DFT results

Compound & Symmetry & Method & Remark & Highest zone-center phonon [cm⁻¹] & expt. \\
\hline
K$_2$LaBiTe$_4$ & P2/m, no. 10 & r²SCAN+rVV10 & without LO-TO splitting & 146 & - \\
HgCd$_2$Te$_3$ & Cmc2$_1$, no. 36 & r²SCAN+rVV10 & without LO-TO splitting & 154 & - \\
ilmenite NaBiO$_3$ & - & r²SCAN & without LO-TO splitting & 567 & - \\
C$_2$H$_3$K$_2$O$_5$P & P2$_1$/c, no. 14 & r²SCAN+rVV10 & without LO-TO splitting & 3088 & - \\
Ca$_6$InO$_8$ & Fm-3m, no. 225 & r²SCAN & without LO-TO splitting & 484 & - \\
YScGe$_2$O$_7$ & C2, no. 5 & r²SCAN & without LO-TO splitting & 913 & - \\
BaAgAuGeS$_4$ & C2, no. 5 & r²SCAN+rVV10 & without LO-TO splitting & 396 & - \\
Dy(OH)$_2$Cl & P2$_1$/m, no. 11 & r²SCAN+rVV10 & without LO-TO splitting & 3713 & - \\
MnNiP & P-62m, no. 189 & r²SCAN & without LO-TO splitting & 379 & - \\
Zn$_2$InSbO$_6$ & R3, no. 146 & r²SCAN & without LO-TO splitting & 701 & - \\
In$_2$CrF$_6$ & P-1, no. 2 & r²SCAN+U & without LO-TO splitting & 501 & - \\
MnPtSbO6 & Pc & r²SCAN+U & without LO-TO splitting & 773 & - \\
V$_2$Se$_9$ & C2/c, no. 15 & r²SCAN+rVV10 & without LO-TO splitting & 345 & - \\
K$_3$VF$_6$ & C2/m, no. 12 & r²SCAN+U & has imaginary modes; without LO-TO splitting & 526 & - \\
NH$_4$VO(PO$_4$)·H$_2$O & P2$_1$, no. 4 & r²SCAN+U+rVV10 & without LO-TO splitting & 3536 & - \\
MgZnGeO$_4$ & P4$_1$22, no. 91 & r²SCAN & without LO-TO splitting & 729 & - \\
GeO & Pbcm & r²SCAN+rVV10 & has imaginary modes; without LO-TO splitting & 569 & - \\
beta′-As$_2$Te$_3$ & - & r²SCAN+rVV10 & has imaginary modes; without LO-TO splitting & 207 & As2Te3 (alpha, monoclinic, C2/m): highest zone-centre phonon 200 cm⁻¹ (powder, 300 K, Raman spectroscopy) \\
K$_3$MnO$_4$ & I-42m, no. 121 & r²SCAN+U & without LO-TO splitting & 793 & - \\
CaY$_2$Ge$_4$O$_{12}$ & Cmme, no. 67 & r²SCAN & without LO-TO splitting & 851 & - \\
BaCO3 & Pmmn & r²SCAN & without LO-TO splitting & 1449 & BaCO3 (Pnma): highest zone-centre phonon 1520 cm⁻¹ (unpolarised Raman) \\
monoclinic NaSbS$_2$ & C2/c, no. 15 & r²SCAN & without LO-TO splitting & 317 & - \\
La$_2$AuO$_4$ & I4/mmm, no. 139 & r²SCAN & has imaginary modes; without LO-TO splitting & 585 & - \\
Cs2Cu3TiF12 & P21/c & r²SCAN & without LO-TO splitting & 610 & - \\